When Zn2Mg2SeTe3 (P-4m2, No. 115) is calculated with r2SCANh, the calculated band gap is 2.71 eV.

We ran HISS on dicopper tin trisulfide (Cu2SnS3) (Imm2, No. 44) (-1% (001) biaxial strain) (remark: doubtful) and found that its calculated band gap is 1.19 eV.

We ran B1WC on Ga4CO4 (I-4) (+1.5% uniaxial strain along [110]) and found that its calculated band gap is 3.33 eV.

Experiment gives SrNb2O6 (P21/c) a band gap of 4.18 eV (powder, UV-vis diffuse reflectance absorption edge). We ran HSE on SrNb2O6 (C2/m) and found that its calculated band gap is 5.29 eV.